Simulation summary

Formula  Space group  Case  measured  Functional  Calculated band gap [eV]
WS2 (tungsten sulfide)  P63/mmc  +1.5% biaxial strain in the (0001) plane  unstrained WS2 (2H, P63/mmc): band gap 1.3 eV (indirect)  HSE06  1.40
NiPS3  C2/m  +1% uniaxial strain along [100]  NiPS3 (C2/m): optical gap 1.8 eV (roughly, the onset of absorption above weak d–d peaks, between 10 and 400 K, by spectroscopic ellipsometry, on a single crystal)  PBE+D3(BJ)  0.42
CsPbCl3 (cesium lead chloride)  I4/mcm  -  -  PBE0  3.59
Co3Ti3SiGe2  P-62m  -  -  PBEsol  0.00
HfPtSi (hafnium platinum silicide)  F-43m  +1% biaxial strain in the (110) plane  -  MS2  1.18
alpha-PbO2-type SnO2  Pbcn  -  SnO2 (Pbcn): band gap 3.74 eV (film, optical transmission)  RPBE  1.23
InGaAl2O6  R3  +2% biaxial strain in the (0001) plane, other dimensions held  -  PBE  2.54
LaAgZnAs2  P3m1  -  -  HSE06@PBE  0.67
gamma-VLi3O4  -  +3% uniaxial strain along [001]  unstrained VLi3O4 (Pmn21): optical gap 3.87 eV (single crystal, UV-visible transmission edge)  PBEsol  3.86
SnHfSSe3  -  atomically thin sheet  -  r²SCAN  0.00
Cs4SnS4 (cesium tin sulfide)  P-43m  -  -  PBEsol0  3.86
SnGeSeTe  P4/mmm  -  -  PBEsol  0.00